Calculations on Ti₅SiCN₃ [No. 44] with BEEF-vdW yield a formation energy of -1.05 eV per atom. Calculations on AuAsTe [No. 12] with r2SCAN meta-GGA yield a formation energy of 0.01 eV per atom. With r²SCAN+D3(BJ), we obtain for Hf4S5SeTe2 [Pm] a formation energy of -1.61 eV per atom. Calculations on ScV₃O₆ [No. 146] with r2SCAN meta-GGA yield a formation energy of -2.95 eV per atom. Calculations on Y₃AgAl₃Ge₂ [No. 189] with BEEF-vdW (remark: doubtful: it includes the strain energy of another functional's geometry) yield a formation energy of -0.60 eV per atom. Calculations on ordered Cd₀.₂Hg₀.₆Zn₀.₂Se [No. 44] with DFT-LDA (remark: doubtful: it includes the strain energy of another functional's geometry) yield a formation energy of -0.34 eV per atom. Calculations on tr6-calcium disilicide with r²SCAN-L (remark: doubtful: it includes the strain energy of another functional's geometry) yield a formation energy of -0.40 eV per atom. Experiment gives it a formation enthalpy of -113.4 kJ/mol (6-layer polytype, powder, 298 K, Knudsen effusion mass spectrometry and microbalance). With r²SCAN+SOC, we obtain for Zr2GaN [R3m] (remark: doubtful: it includes the strain energy of another functional's geometry) a formation energy of -1.25 eV per atom.